Simulation summary

## ScCo2Sn in Pm-3m
MACE-MPA-0 (machine-learned potential) results
bulk modulus: 128 GPa

## monoclinic HfZr2PdNi3As4 in Pm
SevenNet-l3i5 (machine-learned potential) results
bulk modulus: 130 GPa

## cubic TiRuRhB in F-43m
PET-OMat-S (machine-learned potential) results
bulk modulus: 247 GPa

## rhombohedral TiSnTaS6 in R3
rVV10 results
bulk modulus: 37 GPa

## trigonal IrCoPbO6 in P-31c
MACE-MPA-0 (machine-learned potential) results
bulk modulus: 78 GPa

## InScGe2O7 in C2
DFT-PBEsol results
bulk modulus: 144 GPa

## cubic Tl3PoF in Pm-3m
PET-MAD-S 1.6 (machine-learned potential) results
bulk modulus: 28 GPa

## tetragonal TaZnAl2 in I4/mmm
DFT-r2SCAN results
bulk modulus: 142 GPa

## LiIr2CuO6 in R3
MACE-MPA-0 (machine-learned potential) results
bulk modulus: 175 GPa

## monoclinic Mn4CoGa in C2/m
PET-OMat-S (machine-learned potential) results
bulk modulus: 68 GPa

## monoclinic C4H6Te4 in P2_1/c
r2SCAN+D3(BJ) results
remark: doubtful: the cells may differ in a second way, such as a distortion that only some of them made, so their differences needn't come from the stated change
bulk modulus: 19 GPa

## tetragonal HfTaGe in I4/mmm
PET-OMat-S (machine-learned potential) results
bulk modulus: 158 GPa

## orthorhombic Co2Pt2Fe in Imm2
PET-OMat-S (machine-learned potential) results
bulk modulus: 174 GPa

## SrMgS2O8 in R-3
DFT-r2SCAN results
bulk modulus: 65 GPa

## PtBiS in P213
PET-MAD-S 1.6 (machine-learned potential) results
bulk modulus: 95 GPa

## Ba2CuO2F in R-3m
DFT-PBEsol results
bulk modulus: 50 GPa

## cubic NbIrSi in F-43m
DFT-PBEsol results
bulk modulus: 219 GPa

## tetragonal Rh3Mg2In in P4/mmm
DFT-r2SCAN results
bulk modulus: 140 GPa

## cubic CsBi2 in Fd-3m
DFT (LDA) results
bulk modulus: 35 GPa

## BaSrPb in P4/nmm, on the lattice of BaCaPb
PET-OMat-S (machine-learned potential) results
bulk modulus: 28 GPa

## P2-NaCoO2 in P6_3/mmc
LDA+U results
bulk modulus: 170 GPa

## LiLa2AuO2Te2 in P-4m2, on the lattice of LiLa2AuO2Se2
MACE-MPA-0+D3(BJ) (machine-learned potential) results
bulk modulus: 110 GPa

## β-InSe in P6_3/mmc, started as P63/mmc
vdW-DF3-opt2 results
bulk modulus: 26 GPa
measured: InSe (3-layer polytype, R3m): bulk modulus = 35 GPa (ultrasonic measurement)

## monoclinic Pb2HgS2Br2 in C2/m
rev-vdW-DF2 results
bulk modulus: 23 GPa

## tetragonal Sc4ZrTaCo6 in I4/mmm
DFT-r2SCAN results
bulk modulus: 123 GPa

## cubic Mn6FeGaN2 in Fm-3m
MACE-MPA-0 (machine-learned potential) results
bulk modulus: 127 GPa

## cubic NaYCo4O8 in F-43m
PET-OMat-S (machine-learned potential) results
bulk modulus: 159 GPa

## monoclinic W3MoSe4Te4 in Cm
MACE-MPA-0+D3(BJ) (machine-learned potential) results
bulk modulus: 58 GPa

## monoclinic Cu2HgSiSSe3 in Cm
DFT-PBEsol results
bulk modulus: 72 GPa

## monoclinic Hf4N3 in C2/m
DFT-HSE06 results
bulk modulus: 234 GPa

## Pb2MnWO6 in P21/c
DFT-r2SCAN results
remark: not the ground state
bulk modulus: 143 GPa

## tetragonal Ru2NiPtSi2 in P4/mmm
SevenNet-l3i5 (machine-learned potential) results
bulk modulus: 255 GPa